Simulation summary

Measurements on LiCl (Fm-3m) find a Poisson's ratio of 0.248 (NaCl structure, polycrystal, 298 K, Voigt-Reuss-Hill average of single-crystal constants, from single-crystal elastic constants), a longitudinal speed of sound of 5.26 km/s (NaCl structure, polycrystal, derived from elastic constants and density, VRH average), a transverse speed of sound of 3.046 km/s (rock salt, 295 K, Hill average of single-crystal constants, ultrasonic pulse) and a Debye temperature of 420 K (from measurements near half the Debye temperature). According to PBEsol, rock-salt LiCl (space group Fm3̄m) has a Poisson's ratio (Voigt–Reuss–Hill average) of 0.224, a longitudinal wave speed cL in a polycrystal of 5.565 km/s, a speed of sound (shear waves, polycrystal) of 3.318 km/s and a Debye temperature from elastic constants of 432.1 K.

According to PBEsol, rock-salt SrS (space group Fm3̄m) (under 6 GPa) has a Poisson's ratio (Voigt–Reuss–Hill average) of 0.277, a longitudinal wave speed cL in a polycrystal of 5.684 km/s, a speed of sound (shear waves, polycrystal) of 3.155 km/s and a Debye temperature from elastic constants of 361.6 K.

In the lab, RbF (rock salt, Fm-3m) at ambient pressure shows a Poisson's ratio of 0.299 (295 K, Hill average of single-crystal constants, ultrasonic pulse), a longitudinal speed of sound of 3.416 km/s (295 K, Hill average of single-crystal constants, ultrasonic pulse) and a transverse speed of sound of 1.828 km/s (295 K, Hill average of single-crystal constants, ultrasonic pulse). In the lab, RbF (rocksalt, Fm-3m) at ambient pressure shows a Debye temperature of 221 K (calorimetric, low-temperature limit). At the PBE level, rock-salt RbF (under 3 GPa) shows a Poisson's ratio (Voigt–Reuss–Hill average) of 0.324, a longitudinal wave speed cL in a polycrystal of 3.862 km/s, a speed of sound (shear waves, polycrystal) of 1.970 km/s and a Debye temperature from elastic constants of 236.2 K.

In experiments on CsCl (Pm-3m), the Poisson's ratio is 0.27 (cubic, polycrystal, 293 K), the longitudinal speed of sound is 2.809 km/s (CsCl type, 298 K, Hill average from single-crystal constants, ultrasonic pulse), the transverse speed of sound is 1.586 km/s (CsCl type, 298 K, Hill average from single-crystal constants, ultrasonic pulse) and the Debye temperature is 168 K (CsCl structure, 0 K, from elastic constants, low-temperature limit). At the PBEsol level, α-CsCl (space group Pm3̄m) shows a Poisson's ratio (Voigt–Reuss–Hill average) of 0.255, a longitudinal wave speed cL in a polycrystal of 2.833 km/s, a speed of sound (shear waves, polycrystal) of 1.625 km/s and a Debye temperature from elastic constants of 166.3 K.

As measured, unstrained CdTe (F-43m) has a Debye temperature of 164 K (from elastic constants). As measured, unstrained CdTe (zincblende, F-43m) has a Poisson's ratio of 0.41, a longitudinal speed of sound of 3.4 km/s (300 K) and a transverse speed of sound of 1.7 km/s (300 K). According to PBEsol, cubic CdTe (under biaxial strain of -2.4% in the (001) plane) has a Poisson's ratio (Voigt–Reuss–Hill average) of 0.362, a longitudinal wave speed cL in a polycrystal of 3.252 km/s, a speed of sound (shear waves, polycrystal) of 1.513 km/s and a Debye temperature from elastic constants of 157.1 K.

Experiment gives SrCl2 (Fm-3m) a Poisson's ratio of 0.327 (fluorite, 298 K, Hill average of single-crystal constants, Brillouin scattering elastic constants), a longitudinal speed of sound of 4.307 km/s (fluorite, 300 K, Hill average from single-crystal constants, resonance), a transverse speed of sound of 2.25 km/s (195 K, orientational average) and a Debye temperature of 235.7 K (fluorite, single crystal, 300 K, from elastic constants, isotropic Hill average from single-crystal elastic constants, ultrasonic pulse). At the PBE+D3(BJ) level, fluorite-type SrCl2 (space group Fm-3m) shows a Poisson's ratio (Voigt–Reuss–Hill average) of 0.327, a longitudinal wave speed cL in a polycrystal of 4.236 km/s, a speed of sound (shear waves, polycrystal) of 2.149 km/s and a Debye temperature from elastic constants of 236.2 K.

When InN (P63mc) is measured, the Debye temperature is 660 K (calorimetric, fit over narrow temperature range, heat capacity Debye fit). According to PBEsol, cubic InN has a Poisson's ratio (Voigt–Reuss–Hill average) of 0.327, a longitudinal wave speed cL in a polycrystal of 5.460 km/s, a speed of sound (shear waves, polycrystal) of 2.769 km/s and a Debye temperature from elastic constants of 370.4 K.

According to PBE, rock-salt CaTe (space group Fm3̄m) has a Poisson's ratio (Voigt–Reuss–Hill average) of 0.237, a longitudinal wave speed cL in a polycrystal of 4.022 km/s, a speed of sound (shear waves, polycrystal) of 2.361 km/s and a Debye temperature from elastic constants of 243.8 K.

At the LDA level, B1 CaSe shows a Poisson's ratio (Voigt–Reuss–Hill average) of 0.230, a longitudinal wave speed cL in a polycrystal of 5.152 km/s, a speed of sound (shear waves, polycrystal) of 3.050 km/s and a Debye temperature from elastic constants of 347.4 K.

In experiments on SrO (Fm-3m), the Poisson's ratio is 0.235 (isotropic average of measured elastic constants), the longitudinal speed of sound is 5.761 km/s (240 K, Hill average of single-crystal elastic constants), the transverse speed of sound is 3.49 km/s (240 K, Hill average of single-crystal elastic constants) and the Debye temperature is 438.1 K (rock salt, 298 K, from elastic constants, Hill average of single-crystal elastic constants, ultrasonic pulse). At the PBE level, rock-salt SrO (space group Fm3̄m) shows a Poisson's ratio (Voigt–Reuss–Hill average) of 0.232, a longitudinal wave speed cL in a polycrystal of 5.687 km/s, a speed of sound (shear waves, polycrystal) of 3.359 km/s and a Debye temperature from elastic constants of 426.6 K.

In the lab, NaCl (Fm-3m) shows a Poisson's ratio of 0.26 (rocksalt), a longitudinal speed of sound of 4.57 km/s (halite, polycrystal, pore-free evaporite rock, mean value), a transverse speed of sound of 2.59 km/s (halite, isotropic polycrystal average) and a Debye temperature of 281 K (rock salt). At the PBEsol level, rock-salt NaCl (space group Fm3̄m) shows a Poisson's ratio (Voigt–Reuss–Hill average) of 0.254, a longitudinal wave speed cL in a polycrystal of 4.629 km/s, a speed of sound (shear waves, polycrystal) of 2.656 km/s and a Debye temperature from elastic constants of 314.1 K.

In the lab, KCl (phase not stated) shows a Debye temperature of 227 K (3 K, calorimetric, from low-temperature heat capacity at T). In the lab, KCl (rock salt, Fm-3m) shows a Poisson's ratio of 0.278 (295 K, Hill average from single-crystal elastic constants, ultrasonic pulse) and a transverse speed of sound of 2.183 km/s (single crystal, 297 K, Hill average of single-crystal elastic constants, resonance). In the lab, KCl (sylvite, Fm-3m) shows a longitudinal speed of sound of 3.88 km/s. At the PBEsol level, B2 KCl shows a Poisson's ratio (Voigt–Reuss–Hill average) of 0.274, a longitudinal wave speed cL in a polycrystal of 3.996 km/s, a speed of sound (shear waves, polycrystal) of 2.230 km/s and a Debye temperature from elastic constants of 249.0 K.

In the lab, CsI (Pm-3m) shows a Poisson's ratio of 0.27 (cubic, 293 K, polycrystalline average calculated from single-crystal elastic data), a longitudinal speed of sound of 2.225 km/s (CsCl type, 286 K, Hill average of single-crystal elastic constants, ultrasonic pulse), a transverse speed of sound of 1.276 km/s (CsCl type, 286 K, Hill average from single-crystal constants, ultrasonic pulse) and a Debye temperature of 124 K (single crystal, calorimetric, specific heat at 1.7-20 K). According to LDA, CsCl-type CsI has a Poisson's ratio (Voigt–Reuss–Hill average) of 0.252, a longitudinal wave speed cL in a polycrystal of 2.454 km/s, a speed of sound (shear waves, polycrystal) of 1.413 km/s and a Debye temperature from elastic constants of 133.4 K.

In experiments on PbS (Fm-3m), the Poisson's ratio is 0.27 (polycrystal), the longitudinal speed of sound is 3.65 km/s (from the elastic moduli and density), the transverse speed of sound is 2.049 km/s (295 K, Voigt-Reuss-Hill average of measured elastic constants) and the Debye temperature is 225 K (cubic NaCl, calorimetric, three-dimensional Debye fit, 50 K to room temperature). At the PBEsol level, galena (PbS) (space group Fm3̄m) shows a Poisson's ratio (Voigt–Reuss–Hill average) of 0.268, a longitudinal wave speed cL in a polycrystal of 3.678 km/s, a speed of sound (shear waves, polycrystal) of 2.072 km/s and a Debye temperature from elastic constants of 232.7 K.

At the PBEsol level, Ni₂GeSi (space group Pmm2) shows a Poisson's ratio (Voigt–Reuss–Hill average) of 0.337, a longitudinal wave speed cL in a polycrystal of 5.843 km/s, a speed of sound (shear waves, polycrystal) of 2.899 km/s and a Debye temperature from elastic constants of 422.6 K.

According to PBEsol, half-Heusler LuAuSn has a Poisson's ratio (Voigt–Reuss–Hill average) of 0.289, a longitudinal wave speed cL in a polycrystal of 3.714 km/s, a speed of sound (shear waves, polycrystal) of 2.022 km/s and a Debye temperature from elastic constants of 234.4 K.

According to PBEsol, rock-salt SrSe (space group Fm-3m) has a Poisson's ratio (Voigt–Reuss–Hill average) of 0.239, a longitudinal wave speed cL in a polycrystal of 4.288 km/s, a speed of sound (shear waves, polycrystal) of 2.513 km/s and a Debye temperature from elastic constants of 268.0 K.

In the lab, CsF (Fm-3m) shows a Poisson's ratio of 0.318 (Voigt-Reuss-Hill average of Haussühl's measured elastic constants) and a Debye temperature of 245 K. According to PBEsol, rock-salt CsF (space group Fm-3m) has a Poisson's ratio (Voigt–Reuss–Hill average) of 0.315, a longitudinal wave speed cL in a polycrystal of 2.917 km/s, a speed of sound (shear waves, polycrystal) of 1.516 km/s and a Debye temperature from elastic constants of 169.5 K.

As measured, RbCl (B1, Fm-3m) at ambient pressure has a transverse speed of sound of 1.62 km/s (polycrystal). As measured, RbCl (Fm-3m) at ambient pressure has a longitudinal speed of sound of 3.08 km/s (at 298 K) and a Debye temperature of 168 K (298 K, from elastic constants, sound velocities). As measured, RbCl (cubic, Fm-3m) at ambient pressure has a Poisson's ratio of 0.29 (polycrystal, 293 K). According to PBEsol, B1 RbCl (under 2 GPa) has a Poisson's ratio (Voigt–Reuss–Hill average) of 0.338, a longitudinal wave speed cL in a polycrystal of 3.517 km/s, a speed of sound (shear waves, polycrystal) of 1.739 km/s and a Debye temperature from elastic constants of 183.4 K.

In experiments on FeS2 (Pa-3) at ambient pressure, the transverse speed of sound is 5.01 km/s (from the shear modulus and density) and the Debye temperature is 645 K (calorimetric, from T^3 region of heat capacity). In experiments on FeS2 (pyrite, Pa-3) at ambient pressure, the Poisson's ratio is 0.15 and the longitudinal speed of sound is 8.4 km/s. At the PBEsol level, pyrite FeS2 (space group Pa-3) (at 20 GPa) shows a Poisson's ratio (Voigt–Reuss–Hill average) of 0.221, a longitudinal wave speed cL in a polycrystal of 9.527 km/s, a speed of sound (shear waves, polycrystal) of 5.700 km/s and a Debye temperature from elastic constants of 831.0 K.

When SiC (3C (β), F-43m) at ambient pressure is measured, the Poisson's ratio is 0.14. When SiC (3C, F-43m) at ambient pressure is measured, the Debye temperature is 1200 K (300 K). When SiC (cubic, F-43m) at ambient pressure is measured, the longitudinal speed of sound is 11.2 km/s. When SiC (phase not stated) at ambient pressure is measured, the transverse speed of sound is 7640 m/s (ceramic, density 3.1 g/cm3, acoustic microscopy pulse echo). At the PBE level, 3C-SiC (under 8 GPa) shows a Poisson's ratio (Voigt–Reuss–Hill average) of 0.185, a longitudinal wave speed cL in a polycrystal of 12.36 km/s, a speed of sound (shear waves, polycrystal) of 7.684 km/s and a Debye temperature from elastic constants of 1165 K.

At the PBEsol level, Ag₃Sn (space group Pm3̄m) shows a Poisson's ratio (Voigt–Reuss–Hill average) of 0.379, a longitudinal wave speed cL in a polycrystal of 3.675 km/s, a speed of sound (shear waves, polycrystal) of 1.620 km/s and a Debye temperature from elastic constants of 207.2 K.

In experiments on AlP (F-43m), the Debye temperature is 687 K (300 K). According to PBEsol, B3 AlP has a Poisson's ratio (Voigt–Reuss–Hill average) of 0.275, a longitudinal wave speed cL in a polycrystal of 7.936 km/s, a speed of sound (shear waves, polycrystal) of 4.421 km/s and a Debye temperature from elastic constants of 536.2 K.

According to PBEsol, SnOS (space group P2₁3) has a Poisson's ratio (Voigt–Reuss–Hill average) of 0.416, a longitudinal wave speed cL in a polycrystal of 4.767 km/s, a speed of sound (shear waves, polycrystal) of 1.803 km/s and a Debye temperature from elastic constants of 243.4 K.